tetragonal perovskite TiPbO₃, +1.2% biaxial strain in the (100) plane / revPBE / average volume per atom: 15 Å^3/atom; vs measured: unstrained TiPbO3 (P4mm): volume = 12.68 Å³/atom (298 K, diffraction)
hexagonal ordered Ge₀.₅Si₀.₅C (P6₃mc), on the lattice of TiSiC2 / GGA-PBE (remark: without LO-TO splitting) / ω_max(Γ): 837 cm^-1
K2Na6Ni5O10 (Cm) / r²SCAN / max. atomic spin moment m_s: 0.550 Bohr magnetons
cubic PtSi (Fm-3m) / rVV10 / average volume per atom: 17 Å^3/atom; vs measured: PtSi (Pnma): volume = 14.79 Å³/atom (diffraction)
VCl3 (R-3) / r²SCAN+rVV10 (remark: not the ground state) / max. atomic spin moment m_s: 1.753 Bohr magnetons
Sb2Te3 (Pnma) / PBE+D3(BJ) / a: 12.49 Å / b-axis lattice constant: 4.217 Å / c lattice constant: 12.02 Å / ρ: 6.573 g/cm3 / ⟨d_NN⟩: 2.911 Å; vs measured: Sb2Te3 (R-3m): density = 6.49 g/cm³
chalcopyrite InLiTe₂ (I-42d) / PET-OMat-S (machine-learned potential) / minimum optical phonon frequency ω_min at the Γ point (imaginary modes negative): 38.39 cm^-1
orthorhombic Cu₂GeSe₃, -0.5% biaxial strain in the (001) plane / r²SCAN / average volume per atom: 21 Å^3/atom; vs measured: unstrained Cu2GeSe3 (Cc): volume = 21.48 Å³/atom (293 K, diffraction)